First-principles data

Task: estimate the HSE06@PBE result for Na2CO3 in C2/m (+3% biaxial strain in the (010) plane).
Answer: calculated direct band gap 5.437 eV

Q: What does PW91 give for LaPd2Si in R-3m?
A: The density of states within about 0.2 eV of the Fermi energy is 0.517 states/eV per atom and the ⟨vF⟩ is 5.710 10⁵ m/s.

Task: estimate the PBEsol result for TiMo in Cmmm (sheared by +2.25% between the [100] and [010] axes).
Answer: average distance from each atom to its closest neighbor 2.639 angstrom, shortest Mo–neighbor distance in the first coordination shell 2.639 angstrom and first-shell Mo bond distance (max.) 3.141 angstrom

Q: What does PBE give for Mg2STe in P-4m2 (remark: without LO-TO splitting)?
A: The highest Γ-point phonon frequency is 293 cm-1.

Task: estimate the PBEsol result for ordered Ba0.5Sr0.5TaO3 in P4/mmm (-0.8% strain applied along the [100] axis).
Answer: strain energy per atom 0.872 meV atom⁻¹ and uniaxial stress (+ tensile, − compressive) -2.560 GPa

Q: What does PBE give for MoTiN2 in R3m?
A: The density of states within about 0.2 eV of the Fermi energy is 0.549 states/eV per atom and the ⟨vF⟩ is 2.379 10⁵ m/s.

Q: What does PBEsol give for Sc2InGaO6 in R-3 (R-3 order with 100% unlike pairs)?
A: The energy difference ΔE with respect to the R3 ordered configuration is 8.703 meV atom⁻¹.

Task: estimate the r²SCAN+rVV10 result for cubic perovskite CsCaCl3 (+1.5% biaxial strain parallel to (110)).
Answer: minimum optical phonon frequency ω_min at the Γ point (imaginary modes negative) 47.17 cm-1

Task: estimate the r²SCAN result for Au3In4Sn2 in P-3m1 (+2.25% uniaxial strain along [0001]).
Answer: mean ε_trans -0.798 %

Q: What does PBEsol give for ordered Cd0.25Mg0.75O in Cm?
A: The atomic volume is 12.9 Å^3/atom.

Task: estimate the PBEsol result for Pd5PbSn in R3m.
Answer: calculated band gap Eg 0.00 eV

Q: What does PBEsol give for AuTe2I in Pmma (+3% biaxial strain parallel to (010))?
A: The calculated band gap Eg is 0.00 eV.

Task: estimate the PBE+D3(BJ) result for 2H-WSSe.
Answer: unit-cell parameter a 3.216 angstrom, unit-cell parameter c 12.44 angstrom, D_calc 8.794 g/cm^3 and average distance from each atom to its closest neighbor 2.452 angstrom

Q: What does PBEsol give for CsH2PO4 in P21 (-0.8% biaxial strain parallel to (001))?
A: The first-shell P bond distance (max.) is 1.572 angstrom and the perpendicular strain ε⊥ along the (001) normal is 0.702 %.

Task: estimate the PBE result for Zr3O in R-3c (+1.5% strain applied along the [0001] axis).
Answer: atomic volume 18.2 Å^3/atom
Experimentally, unstrained Zr3O (R-3c) has a volume of 17.83 Å³/atom (diffraction).

Q: What does AM05 give for YAlO3 in R32?
A: The electron effective mass m* is 0.48 m₀.

Task: estimate the PBEsol result for ordered CuIn0.5Al0.5O2 in C2/m (-1% biaxial strain parallel to (010)).
Answer: unit-cell parameter a 11.40 angstrom, unit-cell edge length b 3.081 angstrom, unit-cell parameter c 5.371 angstrom, D_calc 5.920 g/cm^3, average distance from each atom to its closest neighbor 1.872 angstrom and shortest O–neighbor distance in the first coordination shell 1.822 angstrom

Q: What does PBE+D3(BJ) give for VMoS2Se2 in P3m1 (on the lattice of NbMoS2Se2)?
A: The average distance from each atom to its closest neighbor is 2.434 angstrom and the mean V-site bond distance (CN = 6) is 2.433 angstrom.

Q: What does GFN1-xTB (tight binding) give for Si-II?
A: The compression modulus is 120 GPa.
In the lab, Si (diamond, Fd-3m) shows a bulk modulus of 98 GPa.

Q: What does LAK give for MgIrP2 in R3m?
A: The density of states within about 0.2 eV of the Fermi energy is 0.432 states/eV per atom and the ⟨vF⟩ is 4.953 10⁵ m/s.

Q: What does MACE-MPA-0 (machine-learned potential) give for Mo2RhPt in Pmm2 (+0.8% biaxial strain parallel to (100))?
A: The strain energy per atom is 2.433 meV atom⁻¹ and the average in-plane stress (σxx + σyy)/2 (tensile > 0) is 3.234 GPa.

Q: What does PET-MAD-S 1.6+D3(BJ) (machine-learned potential) give for PbCaF4 in R-3m?
A: The compression modulus is 79 GPa.

Task: estimate the PET-OMAD-S (machine-learned potential) result for Rb2HgF4 in I4/mmm (external pressure of 0.5 GPa).
Answer: atomic volume 20.2 Å^3/atom

Task: estimate the PBE+D3(BJ) result for NbWV2S8 in P-6m2 (FM state).
Answer: density of states within about 0.4 eV of the Fermi energy 0.417 states/eV per atom, spin polarisation in the vicinity of the Fermi level -17.38 % and maximum site-projected spin moment 0.782 μB